Simulation summary

Q: What does PET-MAD-S 1.6 (machine-learned potential) give for Sr2ZnN2 (space group I4/mmm, tetragonal) ((001)-plane biaxial strain: +1.5%)?
A: The atomic volume is 19 Å³/atom.
In experiments on unstrained Sr2ZnN2 (I4/mmm), the volume is 19.24 Å³/atom (diffraction).

Task: estimate the GGA-PBEsol result for marcasite-type FeSe2 (space group Pnnm) (+1.2% biaxial strain in the (100) plane).
Answer: lowest zone-center optical phonon frequency (negative if imaginary) 149.4 cm-1, average lattice thermal conductivity at 300 K 27.20 W/(m·K) and average κ_L at 300 K (isotopically pure) 32.26 W/(m·K)
In the lab, unstrained FeSe2 (Pnnm) shows a thermal conductivity of 7.96 W/(m K) (polycrystal, 99.7% dense, 300 K, less the electrons' part, laser flash).

Q: What does GGA-PBE give for B2 MgLa (space group Pm-3m, cubic)?
A: The N(E) within ~0.2 eV of E_F is 1.062 states/eV per atom, the mean carrier speed at the Fermi energy is 3.370 10⁵ m/s, the orientationally averaged unscreened plasma frequency is 3.563 eV and the direction-averaged ρλ is 15.41 10⁻¹⁶ Ω m².

Q: What does PBE+D3 give for ordered In0.5Ga0.5N (space group R-3m, rhombohedral) ((0001)-plane biaxial strain: -3%)?
A: The atomic volume is 11 Å³/atom.

Task: estimate the GGA-PBEsol result for cubic BAs (+0.8% strain applied along the [001] axis).
Answer: calculated band gap E_g 1.0 eV
When unstrained BAs (cubic, F-43m) is measured, the band gap is 1.81 eV.

Task: estimate the DFT-LDA result for B2PSb (space group P-4m2) (at 6 GPa).
Answer: directionally averaged hole effective mass (harmonic mean) 0.244 m0

Task: estimate the PET-OMAD-S (machine-learned potential) result for antiperovskite Ca3NSb ((111)-plane biaxial strain: -1%).
Answer: E(ε) − E(0) 2.073 meV/atom and avg. in-plane stress (+ = tension) -1.514 GPa

Task: estimate the GGA-PBE result for rock-salt PbSe.
Answer: atomic volume 30 Å³/atom
In the lab, it shows a volume of 28.45 Å³/atom (120 K, diffraction).